Computed values

Crystal	Space group	System	Method	Incompressibility [GPa]	measured
ordered Sn0.25Si0.75	Cmcm, orthorhombic	-	DFT-LDA	80	-
TaV2C2Si	P3m1, trigonal	-	PET-OMat-S (machine-learned potential)	219	-
Ga2AlAs3	I-4m2, tetragonal	-	PW91	64	-
SrTiO2	R3m, rhombohedral	-	MACE-MPA-0 (machine-learned potential)	80	-
ordered Cd0.25Mg0.75O	Cm, monoclinic	-	PET-OMat-S (machine-learned potential)	106	-
Ga2AsSb	R3m	on the lattice of In2AsSb	GGA-PBE	15	-
PbSe	Fm-3m, cubic	constrained to the PbS lattice	PET-OMAD-S (machine-learned potential)	77	unstrained PbSe (Fm-3m): bulk modulus = 54.1 GPa
PtOTe	P3m1, trigonal	-	rev-vdW-DF2	110	-
ordered AlAs0.5Sb0.5	P3m1, trigonal	-	GGA-PBE	56	-
Zn3SeTe2	Cmc21, orthorhombic	-	Stillinger-Weber (force field)	67	-
Ni4SiHf3	Pm, monoclinic	-	PET-OMat-S (machine-learned potential)	154	-
PtPdGeSi	Pmn21, orthorhombic	-	PET-OMat-S (machine-learned potential)	145	-
4H-Ag	P63/mmc	-	GGA-PBE	93	Ag (fcc, Fm-3m): bulk modulus = 100 GPa
cubic CsCdBr3	-	-	BLYP	21	-
ScGa2AlO6	R3, rhombohedral	-	GGA-PBE	190	-
Zn10SSe8Te	Cm, monoclinic	-	Stillinger-Weber (force field)	71	-